When lithium monophosphide [P2₁/c] is calculated with DFT (r2SCAN), the electron DOS mass mde is 0.61 m₀, the effective DOS Nc (T = 300 K) is 1.2e+19 per cm³, the E_CB2 − E_CB1 is 0.18 eV, the hole effective mass is 0.59 m₀, the density of states effective mass of holes is 1.7 m₀ and the VB effective density of states at room temperature is 5.4e+19 per cm³.
We ran hybrid DFT (HSE06) on Sr₃O₂(SO₄) [Cmc2₁] and found that its calculated Eg^dir is 3.96 eV and its calculated band gap with SOC is 3.96 eV.
When Ba2Ir3SbO12 [C2] is calculated with DFT (r2SCAN), the magnitude of the spin contribution to the iridium magnetic moment in the presence of SOC is 0.53 μB.
We ran r²SCAN+rVV10 on Yb(OH)₂Cl [P2₁/m] and found that its volume is 11 Å3/atom. In the lab, it shows a volume of 11.44 Å³/atom (141 K, diffraction).
When AgNiF₃ [R3̄c] is calculated with r²SCAN+U, the hull distance is 0.0 meV atom⁻¹ and the density ρ is 6.10 g/cm3.
When Cs5PaF9 [Cmc21] is calculated with DFT (r2SCAN), the volume is 23 Å3/atom.
When Rb3KAu2Sb2 [Pm] is calculated with r²SCAN+rVV10, the electron DOS mass mde is 0.45 m₀, the effective DOS Nc (T = 300 K) is 7.6e+18 per cm³, the E_CB2 − E_CB1 is 0.51 eV, the hole effective mass is 2.3 m₀, the density of states effective mass of holes is 3.6 m₀ and the VB effective density of states at room temperature is 1.7e+20 per cm³.
When BaAg₂GeF₈ [P2/m] is calculated with r²SCAN shifted to the HSE06 gap, the n∞ is 1.55, the ε∞ is 2.40, the real refractive index (589 nm) is 1.56, the double refraction at long wavelengths is 0.020, the birefringence value (Δn) at λ = 589 nm is 0.020 and the Vd is 64.
We ran r²SCAN+U on CsFeGaF₆ [C2] and found that its μ_0M_s is 0.29 T.
When Sc₃Ni₈Pt [R3m] is calculated with DFT (r2SCAN), the scandium 3d density of states at the Fermi energy per eV per scandium atom is 0.40, the nickel 3d density of states at the Fermi energy per eV per nickel atom is 0.68 and the platinum 5d density of states at the Fermi energy per eV per platinum atom is 0.30.
When Tl₃Bi₂InTe₆ [C2/m] is calculated with r²SCAN+rVV10, the volume is 34 Å3/atom.
We ran r²SCAN+rVV10 on SrLaAuSe₃ [Cmcm] and found that its single-crystal elastic constant C44 is 1.4 GPa, its single-crystal elastic constant C55 is 25.7 GPa and its single-crystal elastic constant C66 is 32.6 GPa.